{"compound": "monoclinic K2IrO4", "space_group": "No. 12", "method": "SOGGA11", "remark": "doubtful: differences from other cells or methods may come from unequal k-meshes, smearings or other settings", "maximum spin magnetic moment on a single atom [μ_B]": 0.429}
{"compound": "trigonal ScIn5N6", "space_group": "No. 157", "method": "r²SCAN", "unit-cell edge length a [angstrom]": 6.138, "lattice parameter c [angstrom]": 5.679}
{"compound": "HfPdIn", "space_group": "P-62m", "system": "(10-10) surface, 19.7 Å film", "method": "LDA", "mean density of states in a window of roughly ±0.2 eV centred on EF [states/eV per atom]": 0.612}
{"compound": "tetragonal Ti2NbCo", "space_group": "No. 123", "system": "(1 1 0) surface plane, 6.4 Å film", "method": "PET-OMat-S (machine-learned potential)", "specific surface energy [J/m²]": 1.81}
{"compound": "tetragonal BaRhIrSn2", "space_group": "No. 119", "system": "Cs on the Ba site (Cs_Ba), 1 in 5", "method": "HSE06", "mean density of states in a window of roughly ±0.4 eV centred on EF [states/eV per atom]": 0.258}
{"compound": "tetragonal BaNbNiAs2", "space_group": "No. 119", "system": "Sb on the As site (Sb_As), 1 in 10", "method": "PBEsol", "mean density of states in a window of roughly ±0.4 eV centred on EF [states/eV per atom]": 0.732}
{"compound": "tetragonal ZrNi2Si2", "space_group": "No. 139", "system": "(1 0 0) surface plane, 9.3 Å film", "method": "r²SCAN", "work function [eV]": 4.60}
{"compound": "trigonal ScZrSnC", "space_group": "No. 164", "system": "Lu on the Sc site (Lu_Sc), 1 in 8", "method": "HSE06", "mean density of states in a window of roughly ±0.4 eV centred on EF [states/eV per atom]": 0.329}
{"compound": "In4GaP4As", "space_group": "I-4m2", "system": "(100) surface, 4.1 Å film", "method": "PBEsol+D3", "EA [eV]": 3.82}
{"compound": "trigonal NaInTiF6", "space_group": "No. 149", "method": "r²SCAN", "unit-cell edge length a [angstrom]": 5.674, "lattice parameter c [angstrom]": 5.531}
{"compound": "Cs2MoOF5", "system": "slab model of the (100) surface, about 10 Å thick ({110} on the underlying cubic axes), with Br for the outermost F", "method": "r²SCAN", "EA [eV]": 4.23}
{"compound": "rhombohedral Sc7NiCl12", "space_group": "No. 148", "system": "Ca on the Sc site (Ca_Sc) (next to 6 Cl), 1 in 14", "method": "r²SCAN", "net spin magnetic moment per cell [μ_B]": 1, "maximum spin magnetic moment on a single atom [μ_B]": 0.550}
{"compound": "inverse Heusler Mn2FeGa", "space_group": "No. 216", "system": "(1 1 0) surface plane, 8.0 Å film", "method": "BEEF-vdW", "remark": "doubtful", "net magnetic moment μ [μ_B/atom]": 1.05}
{"compound": "rhombohedral KAgF6", "space_group": "No. 166", "system": "(11-20) surface plane, 7.7 Å film", "method": "r²SCAN", "ionization potential [eV]": 10.11}
{"compound": "tetragonal ZrPd3", "space_group": "No. 139", "method": "EAM (force field)", "elastic stiffness coefficient c44 [GPa]": 50.77, "νH": 0.428, "longitudinal sound velocity vl (polycrystalline) [km/s]": 4.397, "transverse wave speed cT in a polycrystalline solid [km/s]": 1.556, "θD^el [K]": 204.2}
{"compound": "tetragonal Au8Sn", "space_group": "No. 139", "method": "HSE12s", "mean density of states in a window of roughly ±0.4 eV centred on EF [states/eV per atom]": 0.245}
{"compound": "trigonal Cd2Zn4S3Se3", "space_group": "No. 156", "system": "Te on the S site (Te_S) (site 1 of 3), 1 in 12", "method": "SG4", "ΔE_sub [eV]": 0.64}
{"compound": "monoclinic BaPdSeS", "space_group": "No. 11", "method": "MS2", "remark": "doubtful: it includes the strain energy of another functional's geometry", "formation energy from the elements [eV per atom]": -1.29}
{"compound": "L21 ZrAu2In", "system": "Zn on the Au site (Zn_Au), 1 in 16", "method": "PBEsol", "mean density of states in a window of roughly ±0.4 eV centred on EF [states/eV per atom]": 0.398}
{"compound": "InTe", "space_group": "I4/mcm", "system": "Gd substituting for In (4-fold site), 1 in 16", "method": "B3LYP", "computed max. energy gap near EF [eV]": 0.346, "computed E_LUMO − E_HOMO [eV]": 0.346, "net spin magnetic moment per cell [μ_B]": 7, "maximum spin magnetic moment on a single atom [μ_B]": 7.073, "experimental value": "undoped InTe (I4/mcm): band gap 0.22 eV (polycrystal, optical absorption)"}
{"compound": "LaNiSiN", "space_group": "P4/nmm", "system": "neutral Si-on-Ni antisite, 32-atom cell", "method": "PBEsol+DMFT", "maximum long-time d-shell magnetic moment in the paramagnetic phase [μ_B]": 0.049, "largest instantaneous d-shell magnetic moment [μ_B]": 0.986}
{"compound": "tetragonal BaMg2AuZn", "space_group": "No. 107", "method": "PBEsol", "remark": "without LO-TO splitting", "highest optical phonon frequency at Γ [cm^-1]": 237}
{"compound": "B2 TiRu", "space_group": "Pm-3m", "system": "Be substituting for Ru, 1 in 16", "method": "PBEsol", "mean density of states in a window of roughly ±0.4 eV centred on EF [states/eV per atom]": 0.338}
{"compound": "rhombohedral Ba2BiTaO6", "space_group": "No. 148", "system": "Li on the Bi site (Li_Bi), 1 in 4", "method": "r²SCAN", "remark": "doubtful: the moment doesn't fit the electron count, so bands are partly filled on this k-mesh", "net spin magnetic moment per cell [μ_B]": 1, "maximum spin magnetic moment on a single atom [μ_B]": 0.059}